When Na3K2P3O10 in C2/c, no. 15 is calculated with r²SCAN, the volume is 14.1 Å³/atom. When it is measured, the volume is 14.35 Å³/atom (296 K, diffraction).

We ran r²SCAN on RhPtLiO4 in Imma, no. 74 and found that its electron density of states mass is 1.4 m_e, its effective density of conduction states at 300 K is 4.2e+19 per cm³, its distance to the next conduction band is 0.00 eV, its hole mass is 4.5 m_e, its hole density of states mass is 5.3 m_e and its effective density of valence states at 300 K is 3.1e+20 per cm³.

When ScTaIr2Sb2 in Pmn21 is calculated with r²SCAN, the quadrupole coupling size (Ta) is 213 MHz and the highest NQR line (Ta) is 42.6 MHz.

When C5H3ClCuN2O2 in Pc is calculated with r2SCAN+rVV10, the mean Bader basin volume (Cu) is 11.7 Å³, the mean Bader basin volume (C) is 8.4 Å³, the mean Bader basin volume (O) is 15.9 Å³, the mean Bader basin volume (N) is 13.0 Å³, the mean Bader basin volume (H) is 5.3 Å³ and the mean Bader basin volume (Cl) is 33.5 Å³.